GeHf2NbSiTa (space group C2/c) was studied in hybrid DFT (HSE06), where its energy of formation equals -0.7 eV per atom.
PtSeSO8 (space group Cm) (+1.6% biaxial strain in the (010) plane) was studied in HISS, where its computed band gap equals 4.5 eV.
In the lab, unstrained Sn (α (gray tin), Fd-3m) shows a band gap of 0.0 eV (zero-gap). Within hybrid DFT (HSE06), α-Sn (space group Fd-3m) (uniaxially strained by -3% along [110]) (remark: doubtful) is found to have a computed band gap of 0.3 eV.
Within G0W0+BSE, ScAlF6 (space group Fm-3m) is found to have a binding energy of the lowest direct exciton of 3.111 eV, an energy of the lowest bright exciton of 9.922 eV and a refractive index at 589 nm with excitons of 1.390.
LuO6PdYZn (space group R3) was studied in hybrid DFT (HSE06), where its energy of formation equals -2.2 eV per atom.
Within DFT (PBEsol), At6Cs2KRb3 (space group Cm) is found to have a bulk modulus of 10 GPa.
Al2Cu3Ni (space group Cmmm) was studied in hybrid DFT (HSE06), where its lowest optical phonon at the zone centre (negative if imaginary) equals 133.0 cm⁻¹.
Measurements on PdSe2 (orthorhombic, Pbca) find a band gap of 0.4 eV (polycrystal, thermal gap, p-type). PdSe2 (space group Pa-3) (at a pressure of 8 GPa) was studied in hybrid DFT (HSE06), where its computed band gap equals 0.0 eV.
As measured, unstrained InLiTe2 (tetragonal, I-42d) has a static permittivity of 7.9. Within DFT (r2SCAN), chalcopyrite InLiTe2 (space group I-42d) (ε_biax = +1.6% in the (110) plane) is found to have a static permittivity of 9.
Within DFT (PBEsol), AlCuNi (space group Cmcm) is found to have an energy of formation of -0.4 eV per atom.
AsGaInS3Sc (space group Cm) was studied in DFT (PBEsol), where its longitudinal speed of sound in a polycrystal equals 3.120 km/s, its transverse speed of sound in a polycrystal equals 1.438 km/s and its elastic Debye temperature equals 163.1 K.
InLuNb2O8 (space group Cm) was studied in DFT (PBEsol), where its lowest optical phonon at the zone centre (negative if imaginary) equals 61.65 cm⁻¹, its mean electronic relative permittivity equals 4.495 and its long-wavelength refractive index (mean over directions) equals 2.120.
Within DFT (PBEsol), Pb3S4Sr (space group R-3m) (+1% [1-100] uniaxial strain, lateral dimensions fixed) (remark: without LO-TO splitting) is found to have a top optical phonon of 242 cm⁻¹.
Within PBEsol+DMFT, CoRe2Sn3 (space group Cmmm) (same cell size and shape as Mn2CoSn3) is found to have a largest lasting moment of a d shell in the paramagnet of 0.617 μB, a largest instantaneous moment of a d shell of 1.500 μB and a mass enhancement of the quasiparticles of 1.504.
In the lab, unstrained GaNiTi (P-62m) shows a volume of 14.08 Å³/atom (diffraction). Within DFT (PBEsol), GaNiTi (space group P-62m) (ε_biax = +1% in the (10-10) plane) is found to have a volume of 14 Å³ per atom.
Within LAK, OScTi (space group P4/nmm) is found to have a volume of 14 Å³ per atom.